Computed values

formula  space group  method  result  experiment
orthorhombic Ni3CaSe4  Pmma, no. 51  r2SCAN  formation enthalpy -0.79 eV per atom  -
trigonal Mo6SrSe6  P-3, no. 147  GW (G0W0@HSE06)  calculated band gap 0.38 eV  -
PbInTiS4  Pnma  r2SCAN  calculated band gap 0.00 eV  -
Ag2SeO4  Fddd  HSE06  average volume per atom 15.3 Å³ per atom  volume = 14.60 Å³/atom (diffraction)